Simulation summary

bcc argon (Im-3m)
functional: HSEsol
computed bandgap energy: 10.14 eV
experiment: Ar (fcc, Fm-3m): band gap 14.19 eV

Rh3Au5 (I-4m2)
functional: PET-OMat-S (machine-learned potential)
remark: without LO-TO splitting
top zone-centre optical mode: 176 cm-1

UCo3 (R-3m)
functional: PBEsol
electronic density of states near the Fermi level (within about 0.4 eV): 1.607 states/eV per atom

ZnHfO3 (R-3), at 6 GPa
functional: PBEsol
volume: 11.0 Å3/atom

tetragonal Be₂GeSiAs₄ (I-4)
functional: HSE06
computed minimum direct band gap: 1.748 eV

tetragonal Tl₃SeO₄F (I4/mcm)
functional: CAM-B3LYP
computed bandgap energy: 7.08 eV

CrS (P63/mmc), on the lattice of CrSe
functional: r2SCAN
remark: doubtful
mean Fermi velocity ⟨vF⟩: 2.825 10⁵ m/s

SnSbAs2 (R3m)
functional: rVV10
remark: without LO-TO splitting
top zone-centre optical mode: 191 cm-1

Hg8SeTe7 (Fmm2)
functional: r2SCAN
computed bandgap energy: 0.00 eV

rhombohedral BeZn₅S₄Te₂ (R3)
functional: PBEsol
computed bandgap energy: 1.21 eV

cubic silicon nitride
functional: PBEsol
median energy of optical transitions: 9.956 eV

rhombohedral Ti₂Al₃Pt₃ (R-3m)
functional: r2SCAN
Hill shear modulus: 80.57 GPa
modulus of elasticity (Hill average): 208.2 GPa
single-crystal elastic constant C11: 304.2 GPa
single-crystal elastic constant C12: 108.2 GPa
single-crystal elastic constant C13: 100.8 GPa
single-crystal elastic constant C33: 277.2 GPa

NbCo2 (P63/mmc)
functional: PET-OMat-S (machine-learned potential)
volume: 12.7 Å3/atom
experiment: NbCo2 (Fd-3m): volume 12.95 Å³/atom (diffraction)

cubic krypton (Fm-3m)
functional: PET-OMat-S+D3(BJ) (machine-learned potential)
volume: 51.9 Å3/atom

tetragonal YZr₂Co₃ (P4/mmm)
functional: MACE-MPA-0 (machine-learned potential)
Hill shear modulus: 38.80 GPa
modulus of elasticity (Hill average): 104.3 GPa
single-crystal elastic constant C11: 194.9 GPa
single-crystal elastic constant C12: 78.14 GPa
single-crystal elastic constant C13: 66.68 GPa
single-crystal elastic constant C33: 187.9 GPa

ScMn2Ga4 (I4/mmm)
functional: v2-sregTM
electronic density of states near the Fermi level (within about 0.2 eV): 0.616 states/eV per atom
spin polarization near the Fermi level: -6.65 %
largest on-site spin moment: 2.628 μ_B

rhombohedral Cr₃GaHfSe₈ (R3m), magnetic configuration: parallel
functional: r2SCAN
volume: 22.6 Å3/atom

trigonal Ge₃SSe₃Te₂ (P3m1), (0001) in-plane biaxial strain of -1.2%
functional: r2SCAN+D3(BJ)
lattice parameter a: 3.567 Å
unit cell dimension c: 19.22 Å
ρ: 5.816 g/cc
mean NN distance: 2.588 Å
minimum distance from Ge to its nearest neighbors: 2.467 Å
longest Ge bond length in the first coordination shell: 2.544 Å

CdPt4PdSb (P4/mmm)
functional: PET-MAD-S 1.6 (machine-learned potential)
Hill shear modulus: 54.02 GPa
modulus of elasticity (Hill average): 146.0 GPa
single-crystal elastic constant C11: 218.0 GPa
single-crystal elastic constant C12: 135.9 GPa
single-crystal elastic constant C13: 139.1 GPa
single-crystal elastic constant C33: 211.3 GPa

PuPt2 (Fd-3m)
functional: v2-sregTM
magnetization M: 1.73 μB per atom

K4OBr2 (I4/mmm), +1% uniaxial strain along [110]
functional: PBEsol
conduction-band effective mass: 0.38 m0

monoclinic MgCdZn₂Se₂S₂ (Cm)
functional: r2SCAN
conduction-band effective mass: 0.17 m0

monoclinic Mn₂Fe₃Co₂ (Cm), +5.4% shear deformation between [010] and [001]
functional: PBEsol
mean NN distance: 2.365 Å
minimum distance from Fe to its nearest neighbors: 2.362 Å
longest Fe bond length in the first coordination shell: 2.448 Å

tetragonal InSc₂CSn (P4/mmm)
functional: RPA@r2SCAN
formation energy from the elements: -0.38 eV atom⁻¹